AlGaN2 (space group P-4m2) (2 + 2 superlattice) was studied in r²SCAN, where its volume per atom equals 10.9 A^3/atom. Within HSE06, paramontroseite VO$_2$ (-1% biaxial strain in the (001) plane) is found to have a volume per atom of 10.6 A^3/atom. Experimentally, unstrained VO2 (Pnma) has a volume of 11.21 Å³/atom (diffraction). Within r²SCAN, Hg$_2$ZnSe$_3$ (space group P3m1) (at 8 GPa) is found to have a volume per atom of 24.2 A^3/atom. GaBPSb (space group I212121) was studied in HSE06, where its volume per atom equals 18.8 A^3/atom.